Q: What does LDA give for orthorhombic perovskite BaTiO3 (+2% equibiaxial strain in (001))?
A: The strain energy Es is 11.05 meV atom⁻¹ and the avg. in-plane stress (+ = tension) is 7.046 GPa.

Q: What does WC give for a sheet of MnBi2S4?
A: The highest spin moment of any atom is 4.225 μ_B.

Q: What does PBEsol give for alpha-Co [P63/mmc] (remark: without LO-TO splitting)?
A: The ω_max(Γ) is 268 cm⁻¹.

Q: What does revPBE give for FeMo [Pm-3m]?
A: The density of states at the Fermi energy is 0.759 states/eV per atom, the average vF is 4.158 10⁵ m/s, the spin polarisation of the electronic states near the Fermi level is 24.13 %, the C11 is 254.9 GPa, the C12 is 185.5 GPa and the C44 is 107.5 GPa.

Q: What does PBEsol give for ordered Hf0.75Ti0.25N [Cmmm]?
A: The θD^el is 560.3 K.

Task: estimate the PBE result for monoclinic CuF2 [P21/c] (-4.5% uniaxial strain along [001], other dimensions held) (remark: not the ground state).
Answer: total magnetic moment per atom 0.33 Bohr magnetons per atom

Q: What does SevenNet-l3i5 (machine-learned potential) give for In2 N4 Sc1 Y1 [P-1]?
A: The arithmetic mean of the Voigt and Reuss shear moduli is 84.93 GPa, the VRH Young's modulus is 217.3 GPa, the highest zone-center phonon frequency of the computed cell is 552.5 cm⁻¹, the total energy with respect to the C2/m-ordered phase is 21.94 meV atom⁻¹, the νH is 0.279 and the polycrystalline longitudinal sound velocity is 6.465 km s⁻¹.

Q: What does PBE give for Cr1 N5 Ti4 [R-3m] (pressurized to 6 GPa)?
A: The cell length a is 2.984 Å, the c lattice constant is 35.91 Å, the ρ is 5.641 g/cm³, the mean NN distance is 2.091 Å, the min. Ti–1NN distance is 2.102 Å and the longest Ti–neighbour distance in the first coordination sphere is 2.116 Å.

Task: estimate the PBEsol result for Au1 Sb2 [Fm-3m].
Answer: volume 25.9 Å³ per atom
In the lab, Au1 Sb2 (Fm-3m) shows a volume of 24.57 Å³/atom (diffraction).

Q: What does PBEsol give for Br5 Cs1 I1 Pd1 Rb1 [Imm2]?
A: The volume is 33.0 Å³ per atom.

Q: What does PBEsol give for Cu2 Ga1 Mn1 Se4 [I-4] (+1.6% equibiaxial strain in (001))?
A: The total magnetic moment per atom is 0.50 Bohr magnetons per atom.

Task: estimate the PBE+D3 result for Zn3Al2Ge3N8 [Cmm2] (at 2.5 GPa) (remark: doubtful).
Answer: DOS near EF (about ±0.4 eV) 0.023 states/eV per atom